Calculated properties

Compound & Space group & System & Theory & Remark & Result & experiment \\
\hline
PH2F3 & Cmcm, orthorhombic & at 2 GPa & HSE06+D3 & doubtful: two programs disagree under rVV10 & unit-cell edge length b 7.554 angstrom; volumetric change -11.01 % & - \\
CaLaPd & Cmcm & - & DFT (r2SCAN) & doubtful: two programs disagree under PBEsol & unit-cell edge length b 21.74 angstrom & - \\
NO2 & P-1, triclinic & - & HSE06+D3 & - & unit-cell edge length b 4.033 angstrom; calculated density 1.886 g/cm^3; mean nearest-neighbor separation 1.189 angstrom; d_min(O–first shell) 1.188 angstrom; maximum distance from O to its first-shell neighbors 1.189 angstrom & NO2 (solid, Im-3): density 1.979 g/cm³ (78 K) \\
SO2 & Aea2 & - & HSE06+D3 & doubtful: two programs disagree under rVV10 & unit-cell edge length b 5.953 angstrom; lattice parameter c 6.277 angstrom & a = 6.07, b = 5.94, c = 6.14 Å (143 K, diffraction, on the paper's own axes) \\
TeO2 & Fdd2, orthorhombic & at 10 GPa & hybrid DFT (HSE06) & doubtful: two programs disagree under PBEsol & unit-cell edge length b 10.22 angstrom & - \\
ScAlN2 & Pmc21 & +1.5% uniaxial strain along [010] & DFT-PBEsol & doubtful & unit-cell edge length b 6.193 angstrom; lattice parameter c 4.421 angstrom; maximum distance from Al to its first-shell neighbors 2.021 angstrom; average Poisson strain -0.996 % & - \\
Sb2SO6 & C2/c, monoclinic & -1.5% biaxial strain in the (010) plane & DFT (r2SCAN) & doubtful: two programs disagree under PBEsol & unit-cell edge length b 4.794 angstrom; lattice parameter c 8.730 angstrom & - \\
VNO2F6 & Cmmm & at 2 GPa & r2SCAN+D3(BJ) & doubtful & unit-cell edge length b 6.410 angstrom; d_min(N–first shell) 1.113 angstrom; maximum distance from N to its first-shell neighbors 1.113 angstrom; volumetric change -7.606 % & - \\
WCrO4 & Immm, orthorhombic & - & DFT-PBEsol & - & unit-cell edge length b 6.513 angstrom; lattice parameter c 6.720 angstrom; calculated density 8.062 g/cm^3; mean nearest-neighbor separation 1.931 angstrom & - \\
Te2O2I7F & P1, triclinic & - & rVV10 & doubtful & unit-cell edge length b 8.163 angstrom & - \\
H2SO4 & C2/c, monoclinic & at 1.5 GPa & r2SCAN+D3(BJ) & - & unit-cell edge length b 4.421 angstrom; calculated density 2.373 g/cm^3; mean nearest-neighbor separation 1.183 angstrom; maximum distance from O to its first-shell neighbors 1.429 angstrom & H2SO4 (C2/c): a = 8.181, b = 4.696, c = 8.563 Å (113 K, diffraction, on the paper's own axes) \\